Simulation summary

We ran r2SCAN meta-GGA on the (211) surface of tetragonal Na-La-Pb compound NaLaPb2 (No. 123) and found that its vacuum work function is 3.11 eV.
When a neutral V_{Al} center in hexagonal Ca-Au-Al compound CaAu6Al4 (No. 187) is calculated with r2SCAN meta-GGA, the vacancy-induced Δμ_tot is 0.00 μ_B.
We ran HSE06 hybrid DFT on α-LiGaO2 and found that its calculated bandgap is 5.92 eV. In the lab, LiGaO2 (orthorhombic, Pna21) shows a band gap of 5.6 eV.
We ran r²SCAN+rVV10 on 1T-Gd2CCl2 (remark: the magnetic order is undecided) and found that its magnetic moment per atom is 0.00 μB per atom.
When AgHg7In32Se24 (P1) is calculated with r²SCAN+rVV10, the volume per atom is 28.1 A^3/atom.
When MgGa2SiN4 (I-42m) is calculated with r2SCAN meta-GGA, the magnetic moment per atom is 0.00 μB per atom.
We ran r2SCAN meta-GGA on the (103) surface of tetragonal lanthanum nickel iridium germanide La2Ni3IrGe4 (No. 99) (no spin) and found that its surface energy is 1.27 J m-2.
We ran r²SCAN+rVV10 on tetragonal Cu3SbTe4 (No. 121) and found that its heat of formation is -0.06 eV atom⁻¹.
We ran r²SCAN+rVV10 on ZrTeS (P-3m1) and found that its volume per atom is 26.6 A^3/atom.
When tetragonal zinc beryllium sulfide Zn3BeS4 (No. 121) is calculated with r2SCAN meta-GGA, the heat of formation is -1.03 eV atom⁻¹.
When cubic platinum tin selenide PtSnSe (No. 198) is calculated with r2SCAN meta-GGA, the heat of formation is -0.63 eV atom⁻¹.
When a neutral V_{Se} center in trigonal calcium bismuth selenide Ca2Bi2Se5 (No. 164) (Se-rich) is calculated with r2SCAN meta-GGA, the formation energy is 2.11 eV.
When an Au_{Ti} center in monoclinic titanium tin oxide Ti9SnO20 (No. 12) is calculated with the study of a defect (r²SCAN, against HSE06's band edges), the defect formation energy (DFE) with E_F at the center of the band gap, under defect-favoring growth conditions is 3.15 eV.
When interstitial H in SrHfO3 (Pnma) is calculated with r2SCAN meta-GGA, the single-atom hydrogen binding energy in the host is -2.93 eV, the partial atomic volume of a single added H atom is 3.1 Å^3 and the change in total cell magnetisation on addition of one hydrogen atom is 1 μ_B.
We ran r2SCAN meta-GGA on orthorhombic strontium copper oxide Sr2CuO3 (No. 71) and found that its volume per atom is 14.5 A^3/atom. Experimentally, it has a volume of 14.54 Å³/atom (diffraction).
When monoclinic La-Ni-Pt compound La3NiPt (No. 11) is calculated with r2SCAN meta-GGA (remark: the magnetic order is undecided), the maximum magnetic moment on an individual atom is 0.06 μ_B, the net magnetization is 0.01 T, the magnitude of the spin polarization at the Fermi level is 13 % and the energy of the lowest non-ferromagnetic order relative to the ferromagnetic state is 2 meV per magnetic atom.
We ran r2SCAN meta-GGA on the (10-12) surface of HfZr2N3 (P-3m1) and found that its r²SCAN ΔE_ads(F) is -2.776 eV.
When monoclinic bismuth niobium oxide BiNb3O9 (No. 11) (carriers: electrons) is calculated with HSE06 hybrid DFT, the minimum eigenvalue of the electron effective mass tensor at the HSE06 level is 0.56 m0, the HSE06 electron effective mass along the heaviest direction is 3.34 m0, the assured DOS mass m_d* for electrons from HSE06 is 1.23 m0, the electron complexity factor (HSE06) is 2, the assured electron complexity factor (HSE06) is 1.3 and the minimum same-k energy spacing from the lowest conduction band to the next near the conduction band minimum in HSE06 is 0.06 eV.
We ran r2SCAN meta-GGA on monoclinic Cu2CdSiSe2S2 (No. 5) (remark: no self-trapped carrier was found) and found that its E_ST(h⁺) is 0.00 eV.
When the (11-2) surface of monoclinic hafnium titanium carbide HfTi5C4 (No. 12) is calculated with r2SCAN meta-GGA, the vacuum work function is 3.77 eV.
We ran r2SCAN meta-GGA on the (100) surface of tetragonal Ba-Zn-Bi compound BaZnBi2 (No. 139) and found that its surface energy is 0.45 J m-2.
We ran RPBE on the (001) surface of BaRu3O9 (P21/m) and found that its hydrogen adsorption energy calculated with the RPBE functional is -1.44 eV, its E_ads of CH3 (RPBE) is 0.00 eV and its E_ads(H) − E_ads(CH3) (RPBE) is -1.43 eV.
When monoclinic barium tin oxide BaSn2O3 (No. 15) is calculated with r2SCAN meta-GGA, the heat of formation is -1.97 eV atom⁻¹.
We ran r2SCAN meta-GGA on rhombohedral Sm-Rh-Zn compound Sm2Rh3Zn (No. 166) and found that its heat of formation is -0.76 eV atom⁻¹.